| Crystal | Space group | Case | Functional | Remark | Result | measured |
|---|---|---|---|---|---|---|
| ordered AlP0.5As0.5 | R3m | under 8 GPa pressure | GFN1-xTB (tight binding) | - | volume 19.6 Å³ per atom | - |
| Nb2W2STe7 | Cm | - | GGA-PBE | doubtful | density of states within about 0.4 eV of the Fermi level 0.511 states/eV per atom | - |
| Ta3CN2 | Amm2 | - | GGA-PBE | - | lattice constant a 2.935 Å; lattice constant b 9.233 Å; lattice constant c 5.222 Å; density 13.68 g/cm³; mean distance to the nearest neighbour 2.103 Å; shortest distance from Ta to its first shell of neighbours 2.050 Å | - |
| Ga4SeS3 | - | sheet | r2SCAN+D3(BJ) | doubtful | ionization energy 6.43 eV | - |
| SiO2 | Fd-3m | +2.4% uniaxial strain along [001] | PBE+D3(BJ) | - | calculated smallest direct gap 5.349 eV | unstrained SiO2 (P42/mnm): optical gap = 8.75 eV (single crystal, 290 K, optical absorption threshold) |
| cesium platinum iodide | Fm-3m | biaxial ε_∥ = -2.4%, (001) plane | r²SCAN | - | volume 41.9 Å³ per atom | unstrained Cs2PtI6 (Fm-3m): volume = 38.59 Å³/atom (diffraction) |
| Sn2GeSeTe2 | P3m1 | +3% [1-100]/[0001] shear strain | PBE0@PBE | - | calculated smallest direct gap 1.001 eV | - |
| wurtzite mercury sulfide | - | cell parameters taken from CdS | GGA-PBE | without LO-TO splitting | highest zone-center phonon 285 cm⁻¹ | unstrained HgS (P3121): highest zone-centre phonon = 342 cm⁻¹ (Raman and infrared spectroscopy) |
| Nb2Cu3Ag | R-3m | - | GGA-PBE | - | formation energy 0.26 eV per atom | - |
| SnSi2 | I-4m2 | - | MACE-MPA-0 (machine-learned potential) | - | elastic constant C44 35.15 GPa; Poisson's ratio (Hill average) 0.317; Vickers hardness (empirical estimate) 4.470 GPa; longitudinal speed of sound in a polycrystal 5.348 km/s; transverse speed of sound in a polycrystal 2.767 km/s; elastic Debye temperature 315.2 K | - |
| GaLuO3 | C2/m | - | r2SCAN+rVV10 | - | calculated smallest direct gap 3.822 eV | - |
| PdPt3 | Cmmm | - | PET-OMAD-S (machine-learned potential) | - | volume 14.8 Å³ per atom | - |
| tin monoxide | Cmc21 | under 6 GPa pressure | GLLB-SC | - | calculated band gap 1.83 eV | SnO (P4/nmm) at ambient pressure: band gap = 0.7 eV (indirect, optical absorption) |
| CoPt2Cu | R3m | - | PET-OMat-S (machine-learned potential) | - | elastic constant C44 59.69 GPa; Poisson's ratio (Hill average) 0.322; longitudinal speed of sound in a polycrystal 4.463 km/s; transverse speed of sound in a polycrystal 2.289 km/s; elastic Debye temperature 318.2 K | - |
| CaMgCl4 | - | two-dimensional structure | GGA-PBE | - | electron affinity 2.70 eV | - |
| Pb2SSe | R-3m | +3% shear strain between [1-100] and [0001] | GGA-PBEsol | - | calculated band gap 0.27 eV | unstrained PbS0.5Se0.5 (alloy, Fm-3m): band gap = 0.33 eV (300 K) |